Simulation summary

GGA-PBE run on Ti2ZrHfO8 (Pmmm), -2% (001) biaxial strain finished: average volume per atom = 11.5 Å³/atom
MACE-MPA-0 (machine-learned potential) run on NiPtFeMn (P4mm) finished: isotropic shear modulus μ (Hill approximation) = 80.40 GPa, E_Hill = 209.6 GPa
HSE run on Al2Ga3InP2As4 (P1) finished: calculated energy band gap = 1.88 eV
PET-MAD-S 1.6 (machine-learned potential) run on SrBi (Cmcm) (remark: doubtful: it relaxed to a cell whose proportions differ from the given one's by over 8%) finished: average volume per atom = 38.0 Å³/atom
MACE-MPA-0 (machine-learned potential) run on In4Au (Ccce) finished: bulk modulus B = 42 GPa
GGA-PBE run on Ni2LaGe2 (I4/mmm), using the LaNi2P2 cell parameters finished: calculated energy band gap = 0.00 eV; vs experimental value: unstrained Ni2LaGe2 (I4/mmm): band gap = 0 eV (a metal, no gap)
GGA-PBEsol run on CaPtO2 (R-3m) (remark: doubtful) finished: ρ_0 × λ (∥ c) = 6.844 10⁻¹⁶ Ω m²
rev-vdW-DF2 run on B6N5Sb (R32) finished: volumetric mass density = 3.089 g/cm³, mean nearest-neighbour distance = 1.548 angstrom, a-axis lattice constant = 4.739 angstrom, c-axis lattice parameter = 21.28 angstrom, mean Sb-site bond distance (CN = 3) = 1.966 angstrom
DFT-LDA run on TiMoSe4 (P-6m2) (remark: doubtful: it includes the strain energy of another functional's geometry) finished: enthalpy of formation = -0.86 eV atom⁻¹
BLYP+D3 run on Sn2BrI3 (P3m1) finished: harmonic mean of the directional hole effective masses = 1.209 m_e
GGA-PBEsol run on CsAsI4 (Cmmm) finished: average volume per atom = 48.3 Å³/atom
CHGNet 0.3.0 (machine-learned potential) run on CuPt-ordered In2AsSb, +1.5% (10-10) biaxial strain finished: E(ε) − E(0) = 0.074 meV atom⁻¹, avg. in-plane stress (+ = tension) = 0.057 GPa